## ZrPd3Au2 (space group Cmmm), -2% biaxial strain in the (001) plane
OFR2 results
average volume per atom: 16 A^3/atom

## WRu₂ (space group P1̄)
r2SCAN+SOC results
average volume per atom: 15 A^3/atom

## PdIn (space group Pm3̄m), biaxially strained by +2% in the (111) plane
M06-SX results
average volume per atom: 18 A^3/atom

## SrIr₅ (space group P6/mmm)
HSE12 results
average volume per atom: 18 A^3/atom

## Ti₃Cd₂ (space group R3̄m)
r2SCAN results
average volume per atom: 19 A^3/atom

## Al₅N₂SbP₂ (space group Cm)
PBEsol results
average volume per atom: 17 A^3/atom

## SrAg2Se2 (space group I4/mmm)
HSE06 results
average volume per atom: 24 A^3/atom

## ZrTaIrSi₂ (space group F222)
r2SCAN results
average volume per atom: 17 A^3/atom

## Sc2FePd (space group P4/mmm)
rMS-RPBEl results
average volume per atom: 17 A^3/atom

## InAl₄SbAs₄ (space group R3m), biaxially strained by -1% in the (112̄0) plane
PBEsol results
average volume per atom: 25 A^3/atom

## CsCo₂P₂ (space group I4/mmm), uniaxially strained by +0.8% along [001]
HSE06 results
average volume per atom: 19 A^3/atom

## NaTlZnS₂ (space group C2/m)
BEEF-vdW results
average volume per atom: 25 A^3/atom

## B₃N₂P (space group I4̄m2), biaxially strained by +0.75% in the (110) plane
GAM results
average volume per atom: 8 A^3/atom

## ScNiCuAl (space group F4̄3m)
HSE06 results
average volume per atom: 14 A^3/atom

## Ti₃Ni₃GeSi₂ (space group P6̄2m)
r2SCAN results
average volume per atom: 13 A^3/atom

## BaSc₂As₂ (space group I4/mmm)
LDA results
average volume per atom: 25 A^3/atom

## BaSrTe₂ (space group P4/mmm), uniaxially strained by -1% along [001]
PBEsol results
average volume per atom: 39 A^3/atom

## La₂Ru₄ZnGe₃ (space group P4̄m2)
r2SCAN+SOC results
average volume per atom: 19 A^3/atom

## Al₂Se₂Te (space group Immm)
HISS results
average volume per atom: 24 A^3/atom

## K₂NaLiSe₂ (space group P4̄m2)
r2SCAN results
average volume per atom: 27 A^3/atom

## In₂CF₂ (space group P3̄m1)
r2SCAN+SOC results
average volume per atom: 13 A^3/atom

## Si₃GeTe₄I₄ (space group P1)
r2SCAN+D3(BJ) results
average volume per atom: 36 A^3/atom

## Ni₈B₃C (space group P422)
HISS results
average volume per atom: 8 A^3/atom

## CaAg₃Ga₂ (space group Cmmm)
optB88-vdW results
average volume per atom: 20 A^3/atom

## BaN₃Cl (space group P2₁/m)
SevenNet-0 (machine-learned potential) results
average volume per atom: 20 A^3/atom

## CuAg (space group Pmmn)
LDA results
average volume per atom: 14 A^3/atom

## VTi₃C₄ (space group Cmmm)
GFN1-xTB (tight binding) results
average volume per atom: 9 A^3/atom

## BaZrPt (space group P4/nmm)
HSE06 results
average volume per atom: 29 A^3/atom

## Sr₂H₄SeS₃ (space group Cm), uniaxially strained by -2% along [001]
r2SCAN+D3(BJ) results
average volume per atom: 22 A^3/atom

## ZnIn₂S₂Se₂ (space group P1), under 4 GPa
PBEsol+D3 results
average volume per atom: 22 A^3/atom

## Ca₂TiSnO₆ (space group Fm3̄m)
rigid-ion Morse (force field) results
average volume per atom: 12 A^3/atom

## β-TeO₃, biaxially strained by -3% in the (112̄0) plane
optB88-vdW results
average volume per atom: 12 A^3/atom
observed: unstrained TeO3 (R-3c): volume 11.35 Å³/atom (diffraction)